| formula | symmetry | measured | theory | mean atomic volume [Å³/atom] |
|---|---|---|---|---|
| barium zirconium titanium oxide Ba2ZrTiO6 | P4mm, no. 99 | - | PBEsol | 13.7 |
| L12 PtFe3 | - | volume 12.97 Å³/atom (diffraction) | MACE-MPA-0 (machine-learned potential) | 13.1 |
| MgCdSTe | P3m1, no. 156 | - | PBEsol | 28.5 |
| magnesium cadmium zinc selenide MgCd2Zn3Se6 | P31m, no. 157 | - | PET-OMat-S (machine-learned potential) | 26.2 |
| ScGe2NbTe8 | Cm, no. 8 | - | PET-OMAD-S (machine-learned potential) | 27.6 |
| GaInAsSb | R3m, no. 160 | - | PET-OMAD-S (machine-learned potential) | 28.6 |
| ZrSi3O8 | P2/m | - | rigid-ion Morse (force field) | 9.4 |
| ScVAl2 intermetallic | Pmmm, no. 47 | - | MACE-MPA-0 (machine-learned potential) | 16.6 |
| Ga2TeSe | R3m | - | PET-OMAD-S+D3(BJ) (machine-learned potential) | 25.3 |
| rutile HfO2 | P42/mnm | HfO2 (P21/c): volume 11.53 Å³/atom (diffraction) | PBEsol | 12.3 |
| SeS | C2, no. 5 | - | LDA | 21.5 |
| Ga2In3P2As3 | Imm2, no. 44 | - | PBE+D3(BJ) | 25.2 |
| Al2Ga2Sb3Bi | Pmm2 | - | r2SCAN | 29.9 |
| TiPdPt2Si3Ge | Pm | - | PBEsol | 15.4 |
| W2NbTaS4Se4 | P-6m2, no. 187 | - | LDA | 18.9 |
| Sc4AlInN6 | C2/m | - | PBEsol | 10.9 |
| Mg2Zn4S3Te3 | Cm | - | PET-OMat-S+D3(BJ) (machine-learned potential) | 24.8 |
| cubic SrCsCl3 | - | - | PET-OMAD-S (machine-learned potential) | 35.3 |
| Nb2TaNa2KO9 | Pm, no. 6 | - | r2SCAN | 12.6 |
| sodium antimonide Na3Sb | Immm, no. 71 | Na3Sb (P63/mmc): volume 29.48 Å³/atom (diffraction) | PET-MAD-S 1.6 (machine-learned potential) | 25.7 |
| lanthanum aluminum germanide LaAlGe | I41md, no. 109 | volume 23.23 Å³/atom (diffraction) | PBE | 23.6 |
| cadmium indium gallium selenide CdInGaSe4 | I-4, no. 82 | - | LDA | 25.4 |
| GaAl2P3O12 | C2, no. 5 | - | PBE | 13.7 |
| corundum-type Ga2O3 | - | Ga2O3 (C2/m): volume 10.44 Å³/atom (273 K, diffraction) | PBE | 10.1 |